DFT (r2SCAN) predicts that LiPdAl<sub>2</sub> (#225) has a frequency of the lowest Γ-point optical mode (negative values denote imaginary frequencies) of 197.7 1/cm.
DFT (PBEsol) gives TiSe (P63/mmc) an atomic volume of 16.5 Å³ per atom. As measured, it has a volume of 17.06 Å³/atom (diffraction).
PET-MAD-S 1.6 (machine-learned potential) predicts that ordered In<sub>0.5</sub>Ga<sub>0.5</sub>As<sub>0.5</sub>Sb<sub>0.5</sub> (#25) (-2.4% biaxial strain in the (001) plane) has a frequency of the lowest Γ-point optical mode (negative values denote imaginary frequencies) of 54.75 1/cm.
r2SCAN+D3(BJ) gives bcc titanium a D(E) averaged from about 0.2 eV below to about 0.2 eV above E<sub>F</sub> of 2.139 states/eV per atom and an average band velocity magnitude at E<sub>F</sub> of 3.103 10⁵ m/s.